[DFT (PBEsol)] monoclinic Al2B2N3P (space group Cm, No. 8): formation energy = -0.59 eV/atom
[PET-OMat-S (machine-learned potential)] orthorhombic BaSi (space group Cmcm, No. 63): lowest optical phonon at the zone centre (negative if imaginary) = 72.41 cm⁻¹
[DFT (PBEsol)] orthorhombic TiV3O8 (space group Pmmm, No. 47): lattice constant a = 2.846 Å, lattice constant b = 6.426 Å, lattice constant c = 6.460 Å, density = 4.620 g/cm³, mean distance to the nearest neighbour = 1.914 Å
[PET-OMAD-S (machine-learned potential)] MgZnO2 (space group P3m1), P3m1 order with 12% unlike pairs: energy relative to the P3m1 order with 25% unlike pairs = 1.418 meV/atom
[PBE+D3(BJ)] trigonal HgS (space group P3221, No. 154): volume = 23.4 Å³/atom; vs measured: volume 23.55 Å³/atom (diffraction)
[GFN1-xTB (tight binding)] Ga3AlP4 (space group Pmm2), -3% uniaxial strain along [001]: energy relative to the unstrained cell = 4.232 meV/atom, uniaxial stress, positive in tension = -1.996 GPa
[PET-MAD-S 1.6 (machine-learned potential)] hexagonal AlY6Li (space group P-6m2, No. 187): bulk modulus = 39 GPa
[DFT (PBE)] B35 FeGe, alternating spin-up and spin-down (0001) planes: density of states within about 0.4 eV of the Fermi level = 0.749 states/eV per atom, largest spin moment on one atom = 1.395 μB; vs measured: FeGe (hexagonal, P6/mmm): ordered moment 1.7 μB (for Fe, neutron diffraction)